Compound; Space group; System; Functional; Volume [Å³/atom]; expt.
Sn3STe2; P-3m1, #164; -; WC; 29.0; -
ScPb2SbO6; Imm2, #44; biaxially strained by -2.4% in the (100) plane; PBE; 13.5; -
Sr4In2PN; Amm2, #38; -; r2SCAN; 30.1; -
YTaO4; C2/m, #12; -; AM05; 15.1; YTaO4 (P2/c): volume 12.21 Å³/atom (diffraction)